Crystal  Symmetry  Case  Functional  Remark  Result  measured
rhombohedral LaAlO3  R-3c  -  GW (G0W0 from PBE)  -  theoretical minimum direct energy gap 5.892 eV  band gap = 5.6 eV (single crystal, optical measurement)
1T-titanium(IV) telluride  -  -  PBE+SOC  -  density of electronic states g(E) within roughly 0.2 eV on either side of the Fermi level 0.493 states/eV per atom; average Fermi velocity 4.309 10⁵ m/s  -
cotunnite strontium difluoride  -  -  PBE  -  formation energy -3.89 eV per atom  SrF2 (Fm-3m): formation enthalpy = -1216.3 kJ/mol, or -4.202 eV/atom (298 K)
Mg2SiSe6S  -  two-dimensional crystal, -1.5% biaxial strain in its plane  r²SCAN  doubtful: the cells may differ in a second way, such as a distortion that only some of them made, so their differences needn't come from the stated change  E_vac − E_VBM 6.20 eV  -
trigonal ordered SnS0.5Te1.5  P3m1  on the lattice of Mo2STe3  rev-vdW-DF2  -  mean nearest-neighbour distance 2.907 angstrom; ⟨d⟩ from the Sn site to its 6 NNs 2.956 angstrom  -
tetragonal LuYAl2O6  P4/mmm  at 4.5 GPa  LAK  -  harmonic average of the effective mass of holes over crystal directions 0.763 m₀  -
monoclinic ordered Hf0.25Ti0.75Si  P2_1/m  +1.5% biaxial strain in the (001) plane  r2SCAN+rVV10  -  density of electronic states g(E) within roughly 0.4 eV on either side of the Fermi level 0.376 states/eV per atom  -
orthorhombic CoAgInSb  Pmn2_1  -  r2SCAN+rVV10  -  net magnetization 0.26 μ_B/atom  -
monoclinic ordered CuIn0.75Ga0.25O2  P2/m  +2% uniaxial strain along [100]  LDA  -  theoretical minimum direct energy gap 0.315 eV  -
MgZnAsF  P3m1  at 6 GPa  PBE  -  volume 18.9 Å³/atom  -
tetragonal Ca2TiSnO6  P4/mmm  -  r²SCAN  doubtful  harmonic average of the effective mass of holes over crystal directions 1.177 m₀  -
β-indium(II) selenide  P6_3/mmc  +1.5% biaxial strain in the (0001) plane  PBE+D3(BJ)  doubtful: the gap is so narrow that the bands may be crossed or inverted  theoretical band gap 0.10 eV  InSe (P63/mmc): band gap = 1.34 eV (as the energy of the lowest free exciton, at 17 K, by optical absorption, on a single crystal)